Simulation summary

At the r²SCAN level, La2PdCuO6 in R-3 shows a lattice constant a of 5.651 Å, a lattice constant c of 13.23 Å, a density of 7.405 g/cm³ and a mean distance to the nearest neighbour of 2.083 Å. According to r²SCAN, cubic intermetallic Pd3In in Pm-3m, no. 221 has a lattice constant a of 4.006 Å, a density of 11.21 g/cm³, a mean distance to the nearest neighbour of 2.833 Å, a shortest distance from In to its first shell of neighbours of 2.833 Å and a longest distance from In to its first shell of neighbours of 2.833 Å. At the r²SCAN level, monoclinic zinc tin arsenide (Zn2SnAs3) in Cc, no. 9 shows a lattice constant a of 7.092 Å, a lattice constant b of 12.25 Å, a lattice constant c of 7.055 Å, a density of 5.444 g/cm³, a mean distance to the nearest neighbour of 2.472 Å and a β of the conventional cell of 109.3 °. According to r²SCAN, monoclinic Sr2TeSeV4O16 in C2/m, no. 12 (P = 4.5 GPa) has a lattice constant a of 15.87 Å, a lattice constant b of 5.708 Å, a lattice constant c of 8.008 Å, a density of 4.245 g/cm³, a mean distance to the nearest neighbour of 1.797 Å and a shortest distance from O to its first shell of neighbours of 1.652 Å. At the GGA-PBEsol level, FeCo10Ni in Pmm2 (at 10 GPa) shows a lattice constant a of 2.427 Å, a lattice constant b of 11.82 Å, a lattice constant c of 4.204 Å, a density of 9.694 g/cm³, a mean distance to the nearest neighbour of 2.405 Å and a shortest distance from Co to its first shell of neighbours of 2.397 Å. At the r²SCAN level, Cu2CdGeTe4 in I-42m (+1% uniaxial strain along [001]) shows a lattice constant a of 6.161 Å, a lattice constant c of 12.12 Å, a density of 5.941 g/cm³, a mean distance to the nearest neighbour of 2.616 Å, a shortest distance from Cd to its first shell of neighbours of 2.841 Å and a longest distance from Cd to its first shell of neighbours of 2.841 Å. In the lab, unstrained Cu2CdGeTe4 (stannite, I-42m) shows a density of 6.12 g/cm³ (300 K, X-ray). In the lab, unstrained Cu2CdGeTe4 (tetragonal, I-42m) shows a = 6.114 Å (XRD). According to r²SCAN, SrCaNb2O6 in Pmn21 has a lattice constant a of 7.980 Å, a lattice constant b of 5.670 Å, a lattice constant c of 5.616 Å, a density of 5.353 g/cm³, a mean distance to the nearest neighbour of 2.123 Å and a shortest distance from Sr to its first shell of neighbours of 2.546 Å. At the GGA-PBEsol level, tetragonal iron iridium nickel silicide (Fe4IrNiSi2) in P-4m2, no. 115 shows a lattice constant a of 4.035 Å, a lattice constant c of 5.571 Å, a density of 9.710 g/cm³ and a mean distance to the nearest neighbour of 2.431 Å. According to r²SCAN, tetragonal intermetallic Mo4Al in I4/m, no. 87 has a lattice constant a of 6.981 Å, a lattice constant c of 3.165 Å, a density of 8.847 g/cm³ and a mean distance to the nearest neighbour of 2.663 Å. At the r²SCAN level, rhombohedral intermetallic Ag8In3Sn in R3m, no. 160 (+3% [0001] uniaxial strain) shows a lattice constant a of 5.508 Å, a lattice constant c of 27.92 Å, a density of 9.005 g/cm³, a mean distance to the nearest neighbour of 2.917 Å, a shortest distance from In to its first shell of neighbours of 3.216 Å and a longest distance from In to its first shell of neighbours of 3.488 Å. According to r2SCAN+rVV10, monoclinic ordered Sn0.5Ge0.5Se in P21/c, no. 14 has a lattice constant a of 7.926 Å, a lattice constant b of 4.568 Å, a lattice constant c of 11.26 Å, a density of 5.691 g/cm³, a mean distance to the nearest neighbour of 2.611 Å and a β of the conventional cell of 90.98 °. At the HSE06+D3 level, C3H3BrO2 in Cmc21 (remark: doubtful: two programs disagree under rVV10) shows a lattice constant a of 6.429 Å. Experiment gives it a = 6.309, b = 10.727, c = 6.391 Å (100 K, diffraction, on the paper's own axes). At the HSE06 level, orthorhombic barium tungsten oxide (Ba2WO5) in Pnma, no. 62 shows a lattice constant a of 7.444 Å, a lattice constant b of 5.728 Å, a lattice constant c of 11.51 Å, a density of 7.286 g/cm³, a mean distance to the nearest neighbour of 2.087 Å and a shortest distance from Ba to its first shell of neighbours of 2.604 Å. In experiments on Ba2WO5 (Pnma), a = 7.383, b = 5.714, c = 11.47 Å (single crystal, single-crystal X-ray diffraction, on the paper's own axes). At the r²SCAN level, monoclinic PtCo2CuRuAl5 in Cm, no. 8 (+1.5% [010] uniaxial strain) shows a lattice constant a of 11.96 Å, a lattice constant b of 4.068 Å, a lattice constant c of 6.842 Å, a density of 7.296 g/cm³, a mean distance to the nearest neighbour of 2.443 Å and a shortest distance from Al to its first shell of neighbours of 2.340 Å. At the r²SCAN level, trigonal V2TiSi2C5 in P3m1, no. 156 shows a lattice constant a of 3.151 Å, a lattice constant c of 13.18 Å, a density of 3.899 g/cm³, a mean distance to the nearest neighbour of 1.913 Å, a shortest distance from C to its first shell of neighbours of 1.859 Å and a longest distance from C to its first shell of neighbours of 2.098 Å. At the GGA-PBEsol level, rhombohedral V6NO in R-3, no. 148 shows a lattice constant a of 4.765 Å, a lattice constant c of 13.54 Å, a density of 6.283 g/cm³ and a mean distance to the nearest neighbour of 1.950 Å. According to HSE06, monoclinic SrHOCl in C2/m, no. 12 has a lattice constant a of 10.40 Å, a lattice constant b of 4.230 Å, a lattice constant c of 7.203 Å, a density of 3.045 g/cm³, a mean distance to the nearest neighbour of 1.821 Å and a β of the conventional cell of 105.5 °. According to GGA-PBEsol, hexagonal yttrium silver oxide (YAgO2) in P63/mmc, no. 194 has a lattice constant a of 3.488 Å, a lattice constant c of 12.25 Å, a density of 5.887 g/cm³ and a mean distance to the nearest neighbour of 2.090 Å. At the r2SCAN+D3(BJ) level, CH3Cl3Sn in Pnma (at 2 GPa) shows a lattice constant a of 6.083 Å, a lattice constant b of 9.008 Å, a lattice constant c of 9.775 Å, a density of 2.978 g/cm³, a mean distance to the nearest neighbour of 1.683 Å and a shortest distance from C to its first shell of neighbours of 1.083 Å. When CH3Cl3Sn (Pnma) is measured, a = 6.411, b = 9.564, c = 10.637 Å (293 K, diffraction, on the paper's own axes). At the rVV10 level, orthorhombic SiS in Cmc21, no. 36 (+0.75% [100] uniaxial strain) shows a lattice constant a of 3.383 Å, a lattice constant b of 13.35 Å, a lattice constant c of 3.972 Å, a density of 2.228 g/cm³, a mean distance to the nearest neighbour of 2.185 Å and a shortest distance from S to its first shell of neighbours of 2.185 Å. In the lab, unstrained SiS (phase not stated) shows a density of 1.85 g/cm³. According to r²SCAN, tetragonal intermetallic Ag5Al2 in I4/mmm, no. 139 (P = 5 GPa) (remark: doubtful: the k-mesh, or the interpolation on it, may be too coarse) has a lattice constant a of 3.142 Å and a lattice constant c of 22.46 Å. At the r²SCAN level, orthorhombic yttrium scandium indium nitride (YSc3In2N6) in Amm2, no. 38 ((001) plane strained biaxially by -1.2%) shows a lattice constant a of 4.589 Å, a lattice constant b of 4.589 Å, a lattice constant c of 14.00 Å, a density of 6.052 g/cm³, a mean distance to the nearest neighbour of 2.258 Å and a shortest distance from In to its first shell of neighbours of 2.295 Å. At the GGA-PBEsol level, rhombohedral intermetallic Co4Cu in R-3m, no. 166 shows a lattice constant a of 2.458 Å, a lattice constant c of 30.35 Å, a density of 9.388 g/cm³ and a mean distance to the nearest neighbour of 2.421 Å. According to r2SCAN+rVV10, Hf4TiSe8Te2 in P3m1 has a lattice constant a of 3.755 Å, a lattice constant c of 31.52 Å, a density of 7.114 g/cm³ and a mean distance to the nearest neighbour of 2.674 Å.